We ran r²SCAN on zeta-V4C3 and found that its formation enthalpy is -0.58 eV atom⁻¹.

When Cd2AuI7 (space group I212121) is calculated with PBE, the formation enthalpy is -0.37 eV atom⁻¹.

When MgNiMn2F8 (space group P2) is calculated with PBE, the formation enthalpy is -2.46 eV atom⁻¹.

We ran r²SCAN on Ga2Ir2Gd (space group P4/nmm) and found that its formation enthalpy is -0.79 eV atom⁻¹.

We ran r²SCAN on Y2LaGe6 (space group Imma) and found that its formation enthalpy is -0.66 eV atom⁻¹.

We ran r2SCAN+U on Mn2Ni7CuO10 (space group C2/m) and found that its formation enthalpy is -1.32 eV atom⁻¹.

When NiCaAs (space group P-6m2) is calculated with r²SCAN, the formation enthalpy is -0.91 eV atom⁻¹.

We ran r²SCAN on V2TaCAs (space group Cmcm) and found that its formation enthalpy is -0.54 eV atom⁻¹.

In experiments on CaF2 (Fm-3m), the formation enthalpy is -290.3 kcal/mol. We ran PBE on CaF2 (space group Fddd) and found that its formation enthalpy is -3.62 eV atom⁻¹.

When Bi2TeSe2 (R-3m) is measured, the formation enthalpy is -128 kJ/mol. When Bi2TeSe2 (space group R3m) is calculated with r2SCAN+rVV10, the formation enthalpy is -0.39 eV atom⁻¹.

When BaCrF5 (space group C2/c) is calculated with r2SCAN+rVV10, the formation enthalpy is -3.63 eV atom⁻¹.

When CrMnSi2O6 (space group C2/c) is calculated with r2SCAN+U+rVV10, the formation enthalpy is -2.62 eV atom⁻¹.

We ran r²SCAN on IrAgF7 (space group C2) and found that its formation enthalpy is -1.55 eV atom⁻¹.

When KVO2 (space group Pbca) is calculated with r2SCAN+U, the formation enthalpy is -2.16 eV atom⁻¹.

We ran r²SCAN on OsY (space group Pm-3m) and found that its formation enthalpy is 0.00 eV atom⁻¹.

We ran PBE on BePt2Pr (space group P6222) (non-spin-polarized) and found that its formation enthalpy is -0.89 eV atom⁻¹.

We ran r²SCAN on Si7P3H13 (space group R3) and found that its formation enthalpy is -0.03 eV atom⁻¹.

When TlBiO2 (space group C2/c) is calculated with r2SCAN+rVV10, the formation enthalpy is -1.08 eV atom⁻¹.

We ran r²SCAN on PdIr2OsTa4 (space group P4/mmm) and found that its formation enthalpy is -0.46 eV atom⁻¹.

We ran r2SCAN+rVV10 on CdBa2 (space group I4/mmm) and found that its formation enthalpy is -0.25 eV atom⁻¹.

When KCoAsO4 (space group R-3) is calculated with r2SCAN+U, the formation enthalpy is -1.70 eV atom⁻¹.

When Sr2MnP2 (space group Cmc21) is calculated with r²SCAN, the formation enthalpy is -1.14 eV atom⁻¹.

When IrTa2B2 (space group Cmmm) (non-spin-polarized) is calculated with PBE, the formation enthalpy is -0.71 eV atom⁻¹.

We ran r²SCAN on Sn5Sr3 (space group P-62m) and found that its formation enthalpy is -0.61 eV atom⁻¹.

We ran r²SCAN on PaYO4 (space group C2/m) and found that its formation enthalpy is -4.02 eV atom⁻¹.

When RbMn2AsS (space group Cmcm) is calculated with r2SCAN+rVV10, the formation enthalpy is -0.95 eV atom⁻¹.

When SnNF (space group P4/nmm) is calculated with r²SCAN, the formation enthalpy is -0.99 eV atom⁻¹.

We ran r2SCAN+U on ReMnAc2O6 (space group Fm-3m) and found that its formation enthalpy is -2.79 eV atom⁻¹.

We ran r2SCANh on AlCuSi2N4 (space group I-4) and found that its formation enthalpy is -1.10 eV atom⁻¹.

In the lab, NbB2 (P6/mmm) shows a formation enthalpy of -251 kJ/mol. We ran PBE on AlB2-type NbB2 and found that its formation enthalpy is -0.73 eV atom⁻¹.

We ran r2SCAN+U on Fe2MnGeO6 (space group R-3) and found that its formation enthalpy is -1.82 eV atom⁻¹.

When V2(PO4)F (space group I41/amd) is calculated with r²SCAN, the formation enthalpy is -2.55 eV atom⁻¹.